DFT results

[PET-OMat-S (machine-learned potential)] Ir₂CoNi in I4̄m2: shear modulus (Hill average) = 127.0 GPa, Young's modulus (Hill average) = 323.6 GPa, elastic constant C11 = 342.8 GPa, elastic constant C12 = 191.2 GPa, elastic constant C13 = 174.9 GPa, elastic constant C33 = 384.8 GPa
[SevenNet-l3i5 (machine-learned potential)] FeNi₄ in I4/m: shear modulus (Hill average) = 75.85 GPa, Young's modulus (Hill average) = 198.6 GPa, elastic constant C11 = 250.9 GPa, elastic constant C12 = 109.9 GPa, elastic constant C13 = 151.3 GPa, elastic constant C33 = 234.0 GPa
[hybrid DFT (HSE06)] fluorite-type tin(IV) oxide: shear modulus (Hill average) = 66.27 GPa, Young's modulus (Hill average) = 182.0 GPa, elastic constant C11 = 576.9 GPa, elastic constant C12 = 69.89 GPa, elastic constant C44 = 14.11 GPa, Poisson's ratio (Hill average) = 0.373; vs observed: SnO2 (P42/mnm): shear modulus = 101.7 GPa, Young's modulus = 262 GPa (single crystal, Voigt-Reuss-Hill average of ultrasonic elastic constants), Poisson's ratio = 0.29 (single crystal, Voigt-Reuss-Hill average of ultrasonic elastic constants)
[PET-OMat-S (machine-learned potential)] Ta₄Al₃Si₃ in P2/m, periodic 1/1 multilayer: shear modulus (Hill average) = 81.86 GPa, Young's modulus (Hill average) = 208.6 GPa, Poisson's ratio (Hill average) = 0.274, longitudinal speed of sound in a polycrystal = 5.301 km/s, transverse speed of sound in a polycrystal = 2.957 km/s, elastic Debye temperature = 390.9 K